Computed values

r²SCAN gives Au3BiSe4 (I-42m, tetragonal) a density of 8.361 g/cm³, a mean distance to the nearest neighbour of 2.595 Å, a lattice constant a of 6.078 Å, a lattice constant c of 12.00 Å and a mean distance from Au to its 4 nearest neighbours of 2.569 Å.
PBEsol predicts that Al2PtPd (P4/mmm, tetragonal) has a density of 10.39 g/cm³, a mean distance to the nearest neighbour of 2.642 Å, a lattice constant a of 3.065 Å, a lattice constant c of 6.047 Å and a mean distance from the Al site to its 12 nearest neighbours of 2.777 Å.
r²SCAN predicts that Sr2TlInBr5Cl (P1, triclinic) has a density of 4.037 g/cm³, a mean distance to the nearest neighbour of 3.033 Å, a lattice constant a of 8.021 Å, a lattice constant b of 8.063 Å, a lattice constant c of 8.133 Å and a mean distance from Br to its 4 nearest neighbours of 3.193 Å.
r²SCAN predicts that BiInSb2Se6 (Imm2, orthorhombic) has a density of 6.522 g/cm³, a mean distance to the nearest neighbour of 2.875 Å, a lattice constant a of 4.165 Å, a lattice constant b of 5.849 Å, a lattice constant c of 21.76 Å and a mean distance from the Se site to its 6 nearest neighbours of 3.002 Å.
r²SCAN predicts that Y3CuNi2 (P4/mmm, tetragonal) has a density of 6.302 g/cm³, a mean distance to the nearest neighbour of 2.935 Å, a lattice constant a of 3.396 Å, a lattice constant c of 10.23 Å and a mean distance from the Cu site to its 8 nearest neighbours of 2.985 Å.
HSE06 gives CsCl-type SrTe a density of 5.311 g/cm³, a mean distance to the nearest neighbour of 3.522 Å, a lattice constant a of 4.067 Å and a mean distance from the Sr site to its 8 nearest neighbours of 3.522 Å. In the lab, SrTe (rock-salt, Fm-3m) shows a density of 4.83 g/cm³.
r²SCAN predicts that V4CrFe3 (C2, monoclinic) has a density of 7.540 g/cm³, a mean distance to the nearest neighbour of 2.419 Å, a lattice constant a of 4.898 Å, a lattice constant b of 8.211 Å, a lattice constant c of 4.897 Å and a β of the conventional cell of 108.8 °.
r²SCAN predicts that HfTiCN (P-6m2, hexagonal) has a density of 9.529 g/cm³, a mean distance to the nearest neighbour of 2.196 Å, a lattice constant a of 3.095 Å, a lattice constant c of 10.60 Å and a mean distance from the Ti site to its 6 nearest neighbours of 2.184 Å.
r²SCAN gives Mg2HgZn2O5 (R3m) a density of 5.990 g/cm³, a mean distance to the nearest neighbour of 1.983 Å, a lattice constant a of 3.266 Å, a lattice constant c of 41.42 Å and a mean distance from the Hg site to its 4 nearest neighbours of 2.240 Å.
r²SCAN predicts that CdHg2Be2Te5 (R3m, rhombohedral) has a density of 6.447 g/cm³, a mean distance to the nearest neighbour of 2.627 Å, a lattice constant a of 4.359 Å, a lattice constant c of 54.92 Å and a mean distance from the Be site to its 4 nearest neighbours of 2.573 Å.
r²SCAN gives SnPbSi6 (P-42m, tetragonal) a density of 4.310 g/cm³, a mean distance to the nearest neighbour of 2.448 Å, a lattice constant a of 5.726 Å, a lattice constant c of 5.810 Å and a mean distance from the Pb site to its 4 nearest neighbours of 2.611 Å.
r²SCAN+D3(BJ) predicts that Pd3TeS5 (Cm) has a density of 5.910 g/cm³, a mean distance to the nearest neighbour of 2.413 Å, a lattice constant a of 11.79 Å, a lattice constant b of 3.617 Å, a lattice constant c of 8.030 Å and a β of the conventional cell of 95.01 °.
r²SCAN gives MgTe (P3m1) a density of 3.731 g/cm³, a mean distance to the nearest neighbour of 2.799 Å, a lattice constant a of 4.576 Å, a lattice constant c of 22.37 Å and a mean distance from the Te site to its 4 nearest neighbours of 2.800 Å. In experiments on MgTe (wurtzite, P63mc), the density is 3.85 g/cm³.
r²SCAN gives NbMoNiAl (F-43m, cubic) a density of 7.748 g/cm³, a mean distance to the nearest neighbour of 2.673 Å, a lattice constant a of 6.174 Å and a mean distance from the Nb site to its 8 nearest neighbours of 2.673 Å.
HSE06 gives Cs2ZnSnCl6 (Fm-3m, cubic) a density of 3.687 g/cm³, a mean distance to the nearest neighbour of 2.777 Å, a lattice constant a of 10.61 Å and a mean distance from the Zn site to its 6 nearest neighbours of 2.494 Å.
HSE06 predicts that ordered Na0.5Li0.5Cl0.5Br0.5 (Pmm2, orthorhombic) has a density of 2.205 g/cm³, a mean distance to the nearest neighbour of 2.522 Å, a mean distance from Li to its 4 nearest neighbours of 2.492 Å and a mean distance from Na to its 4 nearest neighbours of 2.742 Å.
PBEsol gives Ag2SeO4 (Fddd, orthorhombic) a density of 5.858 g/cm³, a mean distance to the nearest neighbour of 1.846 Å, a lattice constant a of 5.719 Å, a lattice constant b of 11.35 Å, a lattice constant c of 12.53 Å and a mean distance from the Se site to its 4 nearest neighbours of 1.672 Å. Experiment gives it a = 6.053, b = 10.39, c = 13 Å (diffraction, on the paper's own axes).
r²SCAN predicts that VPd2Pt (P4/mmm) has a density of 13.04 g/cm³, a mean distance to the nearest neighbour of 2.729 Å, a mean distance from Pt to its 12 nearest neighbours of 2.744 Å and a mean distance from Pd to its 12 nearest neighbours of 2.744 Å.
r²SCAN predicts that Cd2Pt3Si (R-3m, rhombohedral) has a density of 13.94 g/cm³, a mean distance to the nearest neighbour of 2.575 Å, a lattice constant a of 5.527 Å, a lattice constant c of 11.32 Å and a mean distance from the Pt site to its 12 nearest neighbours of 2.842 Å.
r²SCAN predicts that Al2CTe (I-42d, tetragonal) has a density of 4.310 g/cm³, a mean distance to the nearest neighbour of 2.175 Å, a lattice constant a of 5.450 Å, a lattice constant c of 10.04 Å and a mean distance from the Te site to its 4 nearest neighbours of 2.717 Å.
r²SCAN predicts that KTlO2 (P-3m1, trigonal) has a density of 7.140 g/cm³, a mean distance to the nearest neighbour of 2.436 Å, a lattice constant a of 3.404 Å, a lattice constant c of 6.385 Å and a mean distance from the Tl site to its 6 nearest neighbours of 2.326 Å.
r²SCAN predicts that Re (Pm-3n, cubic) has a density of 20.72 g/cm³, a mean distance to the nearest neighbour of 2.535 Å, a lattice constant a of 4.924 Å and a mean distance from the Re site to its first shell of neighbours of 2.837 Å. Experimentally, Re (hexagonal, P63/mmc) has a density of 21.04 g/cm³ (293 K).
r²SCAN predicts that MgNi3Ag2 (P-3m1, trigonal) has a density of 8.474 g/cm³, a mean distance to the nearest neighbour of 2.599 Å, a lattice constant a of 4.252 Å, a lattice constant c of 5.207 Å and a mean distance from the Ni site to its first shell of neighbours of 2.738 Å.
r²SCAN gives BaCuAgVS4 (C2, monoclinic) a density of 4.440 g/cm³, a mean distance to the nearest neighbour of 2.377 Å, a lattice constant a of 9.472 Å, a lattice constant b of 8.130 Å, a lattice constant c of 6.344 Å and a β of the conventional cell of 131.7 °.